First-principles data

Sc₉V₄Fe (space group P6₃/mmc, no. 194) / DFT-PBE / heat of formation: 0.10 eV/atom
wurtzite MgO (space group P63mc) / SevenNet-l3i5 (machine-learned potential) / heat of formation: -2.62 eV/atom; vs measured: MgO (fcc, Fm-3m): formation enthalpy -143.84 kcal/mol (298 K)
SnWO₅ (space group I4mm, no. 107) / DFT-r2SCAN (remark: doubtful: it includes the strain energy of another functional's geometry) / heat of formation: -1.85 eV/atom
Nb₂Mo₂S₇Se (space group P3m1, no. 156) / SevenNet-l3i5 (machine-learned potential) (remark: doubtful: it includes the strain energy of another functional's geometry) / heat of formation: -0.88 eV/atom
HfFe (space group P6̄m2, no. 187) / MACE-MPA-0 (machine-learned potential) / heat of formation: 0.18 eV/atom
SbAl₅P₃As₃ (space group Cm, no. 8) / DFT-PBE / heat of formation: -0.36 eV/atom
CuLi₂Sb (space group Fm3̄m, no. 225) / DFT-r2SCAN / heat of formation: -0.30 eV/atom
zinc metasilicate (ZnSiO₃) (space group Cm, no. 8) / DFT-PBEsol / heat of formation: -2.05 eV/atom; vs measured: ZnSiO3 (phase not stated): formation enthalpy -2.555 eV/atom (298 K)
Ge₂Bi₂Te₅ (space group R3m, no. 160) / r2SCAN+rVV10 (remark: doubtful: it includes the strain energy of another functional's geometry) / heat of formation: -0.14 eV/atom; vs measured: Ge2Bi2Te5 (P-3m1): formation enthalpy -210 kJ/mol, or -0.2418 eV/atom (powder, 298 K, EMF of concentration cells)
In₅GaP₆ (space group Cm, no. 8) / PET-MAD-S 1.6 (machine-learned potential) / heat of formation: -0.39 eV/atom
sodium lanthanum titanate (NaLaTi₂O₆) (space group P4/mmm, no. 123) / DFT-PBE / heat of formation: -3.03 eV/atom
hafnium(IV) nitride (Hf₃N₄) (space group I4̄3d, no. 220) / DFT-PBE / heat of formation: -1.39 eV/atom